BiFeB2O6 [R-3] was studied in HISS (remark: not the ground state), where its calculated band gap equals 3.76 eV.

barium aluminate (BaAl2O4) [Ama2] was studied in DFT (r2SCAN), where its lowest optical phonon at the zone centre (negative if imaginary) equals 35.12 cm⁻¹, its mean electronic relative permittivity equals 2.869 and its long-wavelength refractive index (mean over directions) equals 1.694. As measured, BaAl2O4 (P63) has a refractive index of 1.683 (at 589 nm).

HgGeF6 [R-3] was studied in vdW-DF2, where its volume equals 14.3 Å³/atom.

Within DFT (PBEsol), HfW2NbSi4 [Pm] (remark: without LO-TO splitting) is found to have a highest zone-center phonon of 431 cm-1.

germanium ditelluride (GeTe2) [P-3m1] was studied in optB88-vdW, where its density of states within about 0.2 eV of the Fermi level equals 0.640 states/eV per atom and its mean Fermi velocity equals 10.01 10⁵ m/s.

ordered Zr1.5Ti0.5PTe2 [Pm] (at the lattice parameters of Zr3TiP2Se4) was studied in rVV10, where its lowest optical phonon at the zone centre (negative if imaginary) equals 85.59 cm⁻¹.

ordered SnSi1.5Ge0.5C2 [I-4m2] was studied in TM, where its formation energy equals 0.34 eV/atom.

Within GLLB-SC, ordered ZnCl1.5Br0.5 [Pmm2] (remark: doubtful) is found to have a hole mass (harmonic mean over directions) of 1.484 m_e.

Within hybrid DFT (HSE06), calcium fluoride (CaF2) [P-62m] is found to have a calculated band gap of 9.37 eV. In experiments on CaF2 (Fm-3m), the band gap is 12.0 eV (approximate value).

Within HSE12s, Ca2Ag3 [Immm] is found to have a density of states within about 0.2 eV of the Fermi level of 0.433 states/eV per atom.

MgYCu2 [Fm-3m] was studied in DFT (r2SCAN), where its density of states within about 0.2 eV of the Fermi level equals 0.748 states/eV per atom, its mean Fermi velocity equals 4.879 10⁵ m/s, its shear modulus (Hill average) equals 22.78 GPa, its Young's modulus (Hill average) equals 62.08 GPa, its elastic constant C11 equals 109.0 GPa and its elastic constant C12 equals 58.16 GPa.

Within DFT (PBEsol), Ba6Se3TeS2 [C2/m] (-2% isotropic strain within the (001) plane) is found to have a lowest optical phonon at the zone centre (negative if imaginary) of 47.34 cm⁻¹, a mean electronic relative permittivity of 5.610 and a long-wavelength refractive index (mean over directions) of 2.369.

AgCd2GaSe4 [I-42m] was studied in vdW-DF3-opt2, where its calculated band gap equals 0.30 eV. Measurements on AgCd2GaSe4 (phase not stated) find a band gap of 1.7 eV (293 K, approximate value).

CsRbAuSb [P21/m] (on the lattice of CsRbAgSb) was studied in DFT (r2SCAN), where its mean distance to the nearest neighbour equals 3.221 Å and its mean distance from the Au site to its 2 nearest neighbours equals 2.670 Å.

SiIn [Amm2] was studied in DFT (r2SCAN) (remark: doubtful), where its density of states within about 0.2 eV of the Fermi level equals 0.391 states/eV per atom.

Sc2IrAg [P4/mmm] was studied in vdW-DF-cx, where its calculated band gap equals 0.00 eV.

TeICl [P1] was studied in DD-RSH-CAM, where its calculated smallest direct gap equals 1.791 eV.

Ca3SeC3 [Cmmm] was studied in DFT (PBEsol) (remark: without LO-TO splitting), where its highest zone-center phonon equals 1677 cm-1.

Within hybrid DFT (HSE06), KBaSb [P63/mmc] is found to have a volume of 39.5 Å³/atom.

Pt7Ni [Fm-3m] (+1% biaxial strain in the (001) plane) was studied in DFT (r2SCAN) (remark: doubtful), where its magnetic moment equals 0.43 μB/atom.

Within optB88-vdW, cadmium cyanamide (CdCN2) [I-42d] is found to have a formation energy of 0.05 eV/atom.

MgWS4 [C2/c] was studied in DFT-LDA, where its calculated band gap equals 0.50 eV.

Within DFT (PBEsol), In2AlBP4 [Amm2] is found to have a calculated band gap of 0.27 eV.

cubic boron phosphide (sheared by +1.5% between the [001] and [110] axes) was studied in hybrid DFT (HSE06), where its calculated smallest direct gap equals 4.144 eV. Experimentally, BP (F-43m) has a smallest direct gap of 4.25 eV (film, photo- and electroreflectance).

Nb2Co5Ni [Cmmm] was studied in DFT (PBEsol), where its formation energy equals -0.14 eV/atom.

tin monosulfide (SnS) [Pnma] (ε = +2.4% along [001], all other strain components zero) was studied in RS-DDH, where its calculated smallest direct gap equals 1.077 eV. Measurements on unstrained SnS (orthorhombic puckered-layer (Pmcn), Pnma) find a smallest direct gap of 1.28 eV (300 K, polarized reflection/transmission).

Within BLYP, SrCd2SnSi [I4mm] (remark: doubtful) is found to have a density of states within about 0.2 eV of the Fermi level of 0.353 states/eV per atom.

PbNb2O6 [C2/m] was studied in HSE06+BSE, where its binding energy of the lowest direct exciton equals 0.466 eV, its energy of the lowest bright exciton equals 3.533 eV and its refractive index at 589 nm with excitons equals 2.312. Measurements on PbNb2O6 (changbaiite, R3m) find a refractive index of 2.485 (at 589 nm, in the basal plane).

orthorhombic potassium niobate (+1.2% isotropic strain within the (001) plane) was studied in DFT (PBEsol) (remark: without LO-TO splitting), where its highest zone-center phonon equals 560 cm-1. Experimentally, unstrained KNbO3 (orthorhombic perovskite, Amm2) has a highest zone-centre phonon of 601 cm⁻¹ (ceramic, Raman).

Within optB86b-vdW, dititanium carbide (Ti2C) [P42/mnm] is found to have a volume of 13.1 Å³/atom.

Ba2InO4 [I4/mmm] was studied in vdW-DF2, where its volume equals 18.5 Å³/atom.

beta-vanadium pentoxide [P21/m] ((001)-plane biaxial strain: +2.4%, cell clamped out of plane) was studied in DD-r2SCANH, where its calculated smallest direct gap equals 3.514 eV. In experiments on unstrained V2O5 (Pmmn), the smallest direct gap is 2.3 eV (powder, diffuse reflectance).